Computed values

AgSbOS [#57]
functional: r²SCAN shifted to the HSE06 gap
long-wavelength limit of the optical refractive index n∞: 2.77
high-frequency dielectric constant: 7.66
n at 589 nm: 3.11
long-wavelength refractive-index anisotropy: 0.239
birefringence value (Δn) at λ = 589 nm: 0.401
photon energy hν at the 1 per micron onset of direct absorption: 2.41 eV

CaYCuSe2S [#63]
functional: r²SCAN shifted to the HSE06 gap
long-wavelength limit of the optical refractive index n∞: 2.59
high-frequency dielectric constant: 6.71
n at 589 nm: 2.80
long-wavelength refractive-index anisotropy: 0.042
birefringence value (Δn) at λ = 589 nm: 0.039
photon energy hν at the 1 per micron onset of direct absorption: 2.60 eV

YBiMoO6 [#163]
functional: r²SCAN shifted to the HSE06 gap
long-wavelength limit of the optical refractive index n∞: 2.50
high-frequency dielectric constant: 6.24
n at 589 nm: 2.74
long-wavelength refractive-index anisotropy: 0.059
birefringence value (Δn) at λ = 589 nm: 0.043
photon energy hν at the 1 per micron onset of direct absorption: 2.52 eV

Ba2AlMoO6 [#12]
functional: r²SCAN+U shifted to the HSE06 gap
long-wavelength limit of the optical refractive index n∞: 2.20
high-frequency dielectric constant: 4.83
n at 589 nm: 2.28
long-wavelength refractive-index anisotropy: 0.086
birefringence value (Δn) at λ = 589 nm: 0.179
photon energy hν at the 1 per micron onset of direct absorption: 1.78 eV

K2RaMnV2O8 [#164]
functional: r²SCAN+U shifted to the HSE06 gap
long-wavelength limit of the optical refractive index n∞: 1.94
high-frequency dielectric constant: 3.75
n at 589 nm: 1.99
long-wavelength refractive-index anisotropy: 0.028
birefringence value (Δn) at λ = 589 nm: 0.025
Abbe's number: 26

Cs2LaNpS4 [#164]
functional: r²SCAN+rVV10 shifted to the HSE06 gap
long-wavelength limit of the optical refractive index n∞: 2.25
high-frequency dielectric constant: 5.05
n at 589 nm: 2.47
long-wavelength refractive-index anisotropy: 0.260
birefringence value (Δn) at λ = 589 nm: 0.574
photon energy hν at the 1 per micron onset of direct absorption: 1.56 eV

C27H27NO4 [#1]
functional: r²SCAN+rVV10 shifted to the HSE06 gap
long-wavelength limit of the optical refractive index n∞: 1.75
high-frequency dielectric constant: 3.08
n at 589 nm: 1.79
long-wavelength refractive-index anisotropy: 0.145
birefringence value (Δn) at λ = 589 nm: 0.165
Abbe's number: 27

AgBi2S3F [#11]
functional: r²SCAN shifted to the HSE06 gap
long-wavelength limit of the optical refractive index n∞: 3.12
high-frequency dielectric constant: 9.74
n at 589 nm: 3.70
long-wavelength refractive-index anisotropy: 0.437
birefringence value (Δn) at λ = 589 nm: 0.686
photon energy hν at the 1 per micron onset of direct absorption: 2.15 eV

Rb2SrCuCl5 [#36]
functional: r²SCAN+rVV10 shifted to the HSE06 gap
long-wavelength limit of the optical refractive index n∞: 1.66
high-frequency dielectric constant: 2.75
n at 589 nm: 1.68
long-wavelength refractive-index anisotropy: 0.029
birefringence value (Δn) at λ = 589 nm: 0.035
Abbe's number: 42

RbVH2Cl8 [#2]
functional: r²SCAN+rVV10 shifted to the HSE06 gap
long-wavelength limit of the optical refractive index n∞: 2.16
high-frequency dielectric constant: 4.66
n at 589 nm: 3.16
long-wavelength refractive-index anisotropy: 0.132
birefringence value (Δn) at λ = 589 nm: 0.802
photon energy hν at the 1 per micron onset of direct absorption: 2.07 eV

PbIn2NpCl8 [#10]
functional: r²SCAN+rVV10 shifted to the HSE06 gap
long-wavelength limit of the optical refractive index n∞: 2.03
high-frequency dielectric constant: 4.13
n at 589 nm: 1.94
long-wavelength refractive-index anisotropy: 0.221
birefringence value (Δn) at λ = 589 nm: 0.209
photon energy hν at the 1 per micron onset of direct absorption: 1.83 eV

NiSO4 [#31]
functional: r²SCAN+U shifted to the HSE06 gap
long-wavelength limit of the optical refractive index n∞: 1.75
high-frequency dielectric constant: 3.07
n at 589 nm: 1.77
long-wavelength refractive-index anisotropy: 0.052
birefringence value (Δn) at λ = 589 nm: 0.056
Abbe's number: 56
experiment: NiSO4 (Cmcm): refractive index 1.695 (powder, at 589 nm, least principal value, grain immersion in white light)

Sr3S2I2 [#12]
functional: r²SCAN+rVV10 shifted to the HSE06 gap
long-wavelength limit of the optical refractive index n∞: 1.96
high-frequency dielectric constant: 3.83
n at 589 nm: 2.02
long-wavelength refractive-index anisotropy: 0.011
birefringence value (Δn) at λ = 589 nm: 0.012
Abbe's number: 22

C10H10ClNO3 [#2]
functional: r²SCAN+rVV10 shifted to the HSE06 gap
long-wavelength limit of the optical refractive index n∞: 1.84
high-frequency dielectric constant: 3.37
n at 589 nm: 1.92
long-wavelength refractive-index anisotropy: 0.517
birefringence value (Δn) at λ = 589 nm: 0.621
Abbe's number: 12

LiMnFeF6 [#150]
functional: r²SCAN+U shifted to the HSE06 gap
long-wavelength limit of the optical refractive index n∞: 1.57
high-frequency dielectric constant: 2.47
n at 589 nm: 1.62
long-wavelength refractive-index anisotropy: 0.006
birefringence value (Δn) at λ = 589 nm: 0.002
Abbe's number: 13

NaVI4 [P-1]
functional: r²SCAN+U+rVV10 shifted to the HSE06 gap
long-wavelength limit of the optical refractive index n∞: 2.29
high-frequency dielectric constant: 5.24
n at 589 nm: 2.16
long-wavelength refractive-index anisotropy: 0.263
birefringence value (Δn) at λ = 589 nm: 0.370
photon energy hν at the 1 per micron onset of direct absorption: 1.63 eV

CsUS3 [#221]
functional: r²SCAN+rVV10 shifted to the HSE06 gap
long-wavelength limit of the optical refractive index n∞: 2.84
high-frequency dielectric constant: 8.06
n at 589 nm: 2.78
photon energy hν at the 1 per micron onset of direct absorption: 1.54 eV
calculated optical absorption onset relative to Eg: 0.00 eV
photon energy hν at the 10 per micron onset of direct absorption: 1.67 eV

Mg2MnSc3S8 [#12]
functional: r²SCAN shifted to the HSE06 gap
long-wavelength limit of the optical refractive index n∞: 2.74
high-frequency dielectric constant: 7.52
n at 589 nm: 2.28
long-wavelength refractive-index anisotropy: 0.272
birefringence value (Δn) at λ = 589 nm: 0.380
photon energy hν at the 1 per micron onset of direct absorption: 1.05 eV

Sr2ZnO2IBr [I4mm]
functional: r²SCAN+rVV10 shifted to the HSE06 gap
long-wavelength limit of the optical refractive index n∞: 1.98
high-frequency dielectric constant: 3.93
n at 589 nm: 2.03
long-wavelength refractive-index anisotropy: 0.030
birefringence value (Δn) at λ = 589 nm: 0.037
Abbe's number: 30

C12H10N2O4SZn [#15]
functional: r²SCAN+rVV10 shifted to the HSE06 gap
long-wavelength limit of the optical refractive index n∞: 1.88
high-frequency dielectric constant: 3.54
n at 589 nm: 2.01
long-wavelength refractive-index anisotropy: 0.386
birefringence value (Δn) at λ = 589 nm: 0.541
Abbe's number: 7.1

ZrTiS4 [P2/m]
functional: r²SCAN+rVV10 shifted to the HSE06 gap
long-wavelength limit of the optical refractive index n∞: 3.24
high-frequency dielectric constant: 10.5
n at 589 nm: 4.07
long-wavelength refractive-index anisotropy: 0.570
birefringence value (Δn) at λ = 589 nm: 0.637
photon energy hν at the 1 per micron onset of direct absorption: 1.39 eV

FrScPo2 [P63/mmc]
functional: r²SCAN+rVV10 shifted to the HSE06 gap
long-wavelength limit of the optical refractive index n∞: 2.91
high-frequency dielectric constant: 8.46
n at 589 nm: 3.55
long-wavelength refractive-index anisotropy: 0.181
birefringence value (Δn) at λ = 589 nm: 0.343
photon energy hν at the 1 per micron onset of direct absorption: 1.74 eV

Cd2MnPuO6 [#148]
functional: r²SCAN+U shifted to the HSE06 gap
long-wavelength limit of the optical refractive index n∞: 2.52
high-frequency dielectric constant: 6.33
n at 589 nm: 2.94
long-wavelength refractive-index anisotropy: 0.036
birefringence value (Δn) at λ = 589 nm: 0.024
photon energy hν at the 1 per micron onset of direct absorption: 2.49 eV

Tl2Sr3I8 [#12]
functional: r²SCAN+rVV10 shifted to the HSE06 gap
long-wavelength limit of the optical refractive index n∞: 1.94
high-frequency dielectric constant: 3.75
n at 589 nm: 2.01
long-wavelength refractive-index anisotropy: 0.041
birefringence value (Δn) at λ = 589 nm: 0.050
Abbe's number: 18

Li3CuO2F2 [Cmmm]
functional: r²SCAN shifted to the HSE06 gap
long-wavelength limit of the optical refractive index n∞: 1.87
high-frequency dielectric constant: 3.48
n at 589 nm: 1.94
long-wavelength refractive-index anisotropy: 0.568
birefringence value (Δn) at λ = 589 nm: 0.671
Abbe's number: 15

BaAu2SiS4 [#23]
functional: r²SCAN+rVV10 shifted to the HSE06 gap
long-wavelength limit of the optical refractive index n∞: 2.48
high-frequency dielectric constant: 6.17
n at 589 nm: 2.67
long-wavelength refractive-index anisotropy: 0.112
birefringence value (Δn) at λ = 589 nm: 0.057
photon energy hν at the 1 per micron onset of direct absorption: 2.79 eV

layered perovskite Rb2MnF4
functional: r²SCAN+U shifted to the HSE06 gap
long-wavelength limit of the optical refractive index n∞: 1.47
high-frequency dielectric constant: 2.16
n at 589 nm: 1.48
long-wavelength refractive-index anisotropy: 0.001
birefringence value (Δn) at λ = 589 nm: 0.001
Abbe's number: 81

C17H17ClN2O2 [#7]
functional: r²SCAN+rVV10 shifted to the HSE06 gap
long-wavelength limit of the optical refractive index n∞: 1.89
high-frequency dielectric constant: 3.57
n at 589 nm: 2.03
long-wavelength refractive-index anisotropy: 0.659
birefringence value (Δn) at λ = 589 nm: 0.929
photon energy hν at the 1 per micron onset of direct absorption: 3.08 eV

NaHS4 [#2]
functional: r²SCAN+rVV10 shifted to the HSE06 gap
long-wavelength limit of the optical refractive index n∞: 2.24
high-frequency dielectric constant: 5.02
n at 589 nm: 2.93
long-wavelength refractive-index anisotropy: 0.622
birefringence value (Δn) at λ = 589 nm: 1.940
photon energy hν at the 1 per micron onset of direct absorption: 1.77 eV

CaCrAs2O7 [#14]
functional: r²SCAN+U shifted to the HSE06 gap
long-wavelength limit of the optical refractive index n∞: 1.78
high-frequency dielectric constant: 3.15
n at 589 nm: 1.81
long-wavelength refractive-index anisotropy: 0.029
birefringence value (Δn) at λ = 589 nm: 0.027
photon energy hν at the 1 per micron onset of direct absorption: 3.35 eV

ordered Sr0.25Ca0.75Se [#123]
functional: r²SCAN+rVV10 shifted to the HSE06 gap
long-wavelength limit of the optical refractive index n∞: 2.23
high-frequency dielectric constant: 4.97
n at 589 nm: 2.34
long-wavelength refractive-index anisotropy: 0.002
birefringence value (Δn) at λ = 589 nm: 0.003
Abbe's number: 15

Dy2ReO5 [#87]
functional: r²SCAN shifted to the HSE06 gap
long-wavelength limit of the optical refractive index n∞: 2.35
high-frequency dielectric constant: 5.50
n at 589 nm: 2.56
long-wavelength refractive-index anisotropy: 0.209
birefringence value (Δn) at λ = 589 nm: 0.192
photon energy hν at the 1 per micron onset of direct absorption: 2.07 eV